Simulation summary

## K2CdSnCl6 [#146], same cell size and shape as K2CdSnBr6
PBEsol results
hole effective mass (harmonic mean over directions): 0.956 m₀
elastic stiffness coefficient c11: 3.61 GPa
elastic stiffness coefficient c12: 6.98 GPa
elastic stiffness coefficient c13: -7.25 GPa
elastic stiffness coefficient c33: -2.88 GPa

## GeSc2HfO6 [#187]
r2SCAN+rVV10 results
remark: doubtful: it includes the strain energy of another functional's geometry
formation energy: -3.04 eV per atom

## Ca2Co2N3 [#12], under 5 GPa
PET-OMat-S (machine-learned potential) results
volume per atom: 12.2 Å³ per atom

## Sc2MnCo3 [#164]
mBEEF results
density of electronic states g(E) within roughly 0.2 eV on either side of the Fermi level: 0.485 states/eV per atom
spin polarisation of the electronic states near the Fermi level: -7.69 %
maximum local spin moment: 3.474 μ_B

## Ti7AlN2 [Fm-3m]
WC results
density of electronic states g(E) within roughly 0.2 eV on either side of the Fermi level: 1.019 states/eV per atom

## Pb3S2Te [C2/c]
AM05 results
remark: doubtful
electron effective mass: 0.14 m₀

## TiNb2Pt4Al [#166]
r²SCAN results
ρ_calc: 13.48 g cm⁻³
mean nearest-neighbor separation: 2.584 Å
lattice parameter along the a axis: 4.487 Å
c: 22.07 Å
average of the 8 shortest interatomic distances from the Pt site: 2.778 Å

## Li2YScTe4 [#10]
r²SCAN results
volume per atom: 27.6 Å³ per atom

## LiLa2AgO2Se2 [#115]
HSE06 results
theoretical energy band gap: 3.01 eV

## W5Co [#65]
PBEsol results
theoretical energy band gap: 0.00 eV

## TiP-type HfAs, +3% biaxial strain parallel to (0001)
PBEsol results
density of electronic states g(E) within roughly 0.2 eV on either side of the Fermi level: 0.319 states/eV per atom
elastic strain energy: 18.21 meV/atom
mean in-plane stress σ∥ (positive = tensile): 4.971 GPa

## KSbSeTe [#160]
PET-MAD-S 1.6 (machine-learned potential) results
softest optical mode frequency at q = 0 (negative if unstable): 44.34 cm⁻¹

## Ge2ZrF8 [#12], +1% strain applied along the [010] axis
r2SCAN+rVV10 results
theoretical Eg^dir: 4.730 eV

## C20H8N2S4 [P21], at 6 GPa
PET-OMAD-S+D3(BJ) (machine-learned potential) results
volume per atom: 9.2 Å³ per atom
experimental value: C20H8N2S4 (P21) at ambient pressure: volume 12.16 Å³/atom (298 K, diffraction)

## C22H24S2 [#2], under 0.5 GPa
rVV10 results
remark: doubtful
hole effective mass (harmonic mean over directions): 2.605 m₀

## Hf2RhCu3Al2 [#156]
PET-OMat-S (machine-learned potential) results
volume per atom: 15.6 Å³ per atom

## CoCuAl [#107]
PET-OMat-S (machine-learned potential) results
G_Hill: 67.79 GPa
Hill Young's modulus EH: 177.1 GPa
elastic stiffness coefficient c11: 201.8 GPa
elastic stiffness coefficient c12: 128.4 GPa
elastic stiffness coefficient c13: 133.1 GPa
elastic stiffness coefficient c33: 179.7 GPa

## Pd2Cu3 [#139]
EAM (force field) results
remark: doubtful: it relaxed to a cell whose proportions differ from the given one's by over 8%; without LO-TO splitting
top zone-centre optical mode: 214 cm⁻¹

## InSc3N4 [#160], +3.6% biaxial strain parallel to (0001)
evGW0@r2SCAN results
theoretical Eg^dir: 2.489 eV

## gamma-TeO2 [P212121], -2% uniaxial strain along [001]
r²SCAN results
volume per atom: 15.5 Å³ per atom
experimental value: unstrained TeO2 (P212121): volume 15.23 Å³/atom (diffraction)

## NpPSe [#129]
WC results
net spin moment: 1.14 Bohr magnetons per atom

## HP3-silicon(IV) sulfide, under +1.2% shear between [110] and [001]
PET-MAD-S 1.6 (machine-learned potential) results
elastic strain energy: 0.367 meV/atom
shearing stress: 0.432 GPa

## B7As3Sb4 [R3], -2.4% biaxial strain in the (0001) plane
HSE06 results
electron effective mass: 0.31 m₀

## C2H12F6N6Ti [C2/m], +2.4% biaxial strain in the (001) plane
r2SCAN+rVV10 results
volume per atom: 9.5 Å³ per atom

## Ca3Ga2O6 [I4/mmm], +2% uniaxial strain along [100], other dimensions held
LDA results
theoretical Eg^dir: 2.292 eV

## krypton [#225], under 2 GPa
HSE06+BSE results
median optical transition energy: 10.86 eV

## TiNi7 [#187]
PBEsol results
net spin moment: 0.16 Bohr magnetons per atom

## Na2SnBr4 [Cmmm]
LDA results
K0: 18 GPa

## Mn5FePt2Ni8 [#2], -1% biaxial strain parallel to (001)
r²SCAN results
net spin moment: 1.78 Bohr magnetons per atom

## Rh3Co13 [#35], +1% biaxial strain parallel to (010)
PBEsol results
remark: doubtful
elastic strain energy: 3.026 meV/atom

## CoPt12Pd3 [P4/mmm]
EAM (force field) results
K0: 284 GPa

## V2CoNi2Si4 [#156]
PBEsol results
net spin moment: 0.15 Bohr magnetons per atom